Calculations on Mn₂SeTe in P6̄m2, hexagonal ((0001) biaxial strain, ε = +1.6%) with r2SCAN yield a computed direct band gap of 1.217 eV. Experimentally, Mn2SeTe (alloy, P63mc) has a band gap of 2.7 eV (film, UV-visible optical transmission).
With PET-OMat-S (machine-learned potential), we obtain for Ni₃Pt₃Si₂ in Pmmm, orthorhombic (remark: without LO-TO splitting) a maximum zone-center phonon frequency (no LO-TO splitting) of 325 cm-1.
Calculations on Ga₆Te₂Se₃S in Cm, monoclinic with r²SCAN+D3(BJ) yield a calculated density of 4.949 g/cm^3, a mean nearest-neighbor separation of 2.450 Å, a lattice constant a of 19.64 Å, a lattice parameter b of 3.838 Å, a cell length c of 9.527 Å and a conventional-cell β of 118.3 degrees.
With r2SCAN, we obtain for carbon in Fd3̄m, cubic (-1.5% [110] uniaxial strain, lateral dimensions fixed) (remark: without LO-TO splitting) a maximum zone-center phonon frequency (no LO-TO splitting) of 1365 cm-1. Measurements on unstrained C (diamond, Fd-3m) find a highest zone-centre phonon of 1332 cm⁻¹ (single crystal, T2g, Raman).
With PBE+U, we obtain for K2Co6O7 in Pnnm an atomic volume of 13.5 A^3/atom.
Calculations on ZnCdSeTe in R3m, rhombohedral with r2SCAN yield a computed VBM–CBM gap of 1.20 eV.
Calculations on Cd₅S₃SeTe in Imm2, orthorhombic with PET-OMat-S+D3(BJ) (machine-learned potential) yield a lowest zone-centre optic mode frequency (negative when imaginary) of 25.64 cm-1.
With PBEsol, we obtain for indium oxide in P3₁21, trigonal ((112̄0) biaxial strain, ε = -1%) a strain energy of 2.169 meV/atom and a mean in-plane stress σ∥ (positive = tensile) of -2.609 GPa.
With r2SCAN, we obtain for 211 MAX phase vanadium aluminum carbide (remark: doubtful: it includes the strain energy of another functional's geometry) a formation energy per atom of -0.60 eV per atom. In the lab, it shows a formation enthalpy of -0.4879 eV/atom (298 K, from measured equilibrium temperature).
Calculations on PdY₂O₄ in I4/mmm, tetragonal with PBE+U yield an electronic density of states near the Fermi level (within about 0.2 eV) of 0.254 states/eV per atom.
Calculations on LiSbO₂ in R3̄m, rhombohedral with PBE+D3(BJ) yield a single-crystal elastic constant C13 of 43.45 GPa, a single-crystal elastic constant C33 of 109.2 GPa and a single-crystal elastic constant C44 of 30.55 GPa.
With PBEsol, we obtain for Al₂InScO₆ in R3, rhombohedral a lattice constant a of 5.127 Å, a cell length c of 13.59 Å, a calculated density of 4.989 g/cm^3 and a mean nearest-neighbor separation of 1.963 Å.
With PET-OMat-S (machine-learned potential), we obtain for bcc silver an atomic volume of 17.9 A^3/atom. Measurements on Ag (Fm-3m) find a volume of 16.87 Å³/atom (diffraction).
With PBE, we obtain for Cu₃KO₂ in R3̄m, rhombohedral (remark: doubtful: it includes the strain energy of another functional's geometry) a formation energy per atom of -0.60 eV per atom.
Calculations on VBiN₂F₂ in Cmmm, orthorhombic (+2.25% [001]/[100] shear strain) with PBE yield an electronic density of states near the Fermi level (within about 0.2 eV) of 0.337 states/eV per atom, a spin polarization ratio near the Fermi energy of 14.69 %, a largest atomic spin magnetic moment of 1.096 μB, a strain energy of 1.502 meV/atom and a τ_shear of 1.496 GPa.
Calculations on orthorhombic SnWO₄ ((100) biaxial strain, ε∥ = +2%, ε⊥ = 0) with PET-OMAD-S (machine-learned potential) yield a strain energy of 5.914 meV/atom and a mean in-plane stress σ∥ (positive = tensile) of 3.375 GPa.